Formula	Space group	Method	Remark	Result	lab value
ordered VBr0.5Cl3.5	Pm, No. 6	r²SCAN+U+rVV10	the magnetic order is undecided	largest site-resolved magnetic moment 1.08 μ_B; saturation magnetisation μ_0M_s 0.10 T; ferromagnetic stabilization energy relative to the lowest competing magnetic order 0.0 meV per magnetic atom	-
Fe3Mo2O10	P-1, No. 2	r²SCAN+U	-	largest site-resolved magnetic moment 3.89 μ_B; saturation magnetisation μ_0M_s 0.00 T; ferromagnetic stabilization energy relative to the lowest competing magnetic order -71 meV per magnetic atom	-
Li2Mn4CdP4	Pmm2	r²SCAN	-	largest site-resolved magnetic moment 3.81 μ_B; saturation magnetisation μ_0M_s 0.00 T; ferromagnetic stabilization energy relative to the lowest competing magnetic order -514 meV per magnetic atom	-
Mg4VO5	I4/m, No. 87	r²SCAN	-	largest site-resolved magnetic moment 2.17 μ_B; saturation magnetisation μ_0M_s 0.00 T; ferromagnetic stabilization energy relative to the lowest competing magnetic order -52 meV per magnetic atom	-
MnVOF4	Cc, No. 9	GGA-PBE	-	largest site-resolved magnetic moment 3.99 μ_B; saturation magnetisation μ_0M_s 0.00 T; ferromagnetic stabilization energy relative to the lowest competing magnetic order -8 meV per magnetic atom	-
Hg3CrS2F6	P-3m1	r²SCAN+rVV10	the magnetic order is undecided	largest site-resolved magnetic moment 1.61 μ_B; saturation magnetisation μ_0M_s 0.11 T; ferromagnetic stabilization energy relative to the lowest competing magnetic order 0.0 meV per magnetic atom	-
Li2ThTc2O7	I4/mmm, No. 139	r²SCAN	-	largest site-resolved magnetic moment 1.42 μ_B; saturation magnetisation μ_0M_s 0.00 T; ferromagnetic stabilization energy relative to the lowest competing magnetic order -90 meV per magnetic atom	-
LiCoNbO4	P2_12_12_1, No. 19	r²SCAN+U	the magnetic order is undecided	largest site-resolved magnetic moment 2.58 μ_B; saturation magnetisation μ_0M_s 0.00 T; ferromagnetic stabilization energy relative to the lowest competing magnetic order -8 meV per magnetic atom	-
Mn2Ni4InSn	P4mm	r²SCAN	-	largest site-resolved magnetic moment 3.79 μ_B; saturation magnetisation μ_0M_s 0.98 T; absolute value of the spin polarization at EF 25 %; ferromagnetic stabilization energy relative to the lowest competing magnetic order 5 meV per magnetic atom	-
UPS	P4/nmm, No. 129	r²SCAN+rVV10	the magnetic order is undecided	largest site-resolved magnetic moment 2.21 μ_B; saturation magnetisation μ_0M_s 0.50 T; absolute value of the spin polarization at EF 64 %; ferromagnetic stabilization energy relative to the lowest competing magnetic order 1 meV per magnetic atom	ordered moment 1.6 μB (ZrSiS type, for U), saturation moment per atom 0.3467 μB (5 K, spontaneous moment from easy-axis magnetisation)
WCoIr2	Cmcm, No. 63	r²SCAN	-	largest site-resolved magnetic moment 1.57 μ_B; saturation magnetisation μ_0M_s 0.00 T; absolute value of the spin polarization at EF 0.0 %; ferromagnetic stabilization energy relative to the lowest competing magnetic order -48 meV per magnetic atom	-
Ac2NiCoO6	P4/mmm, No. 123	r²SCAN	-	largest site-resolved magnetic moment 1.60 μ_B; saturation magnetisation μ_0M_s 0.28 T; absolute value of the spin polarization at EF 13 %; ferromagnetic stabilization energy relative to the lowest competing magnetic order 30 meV per magnetic atom	-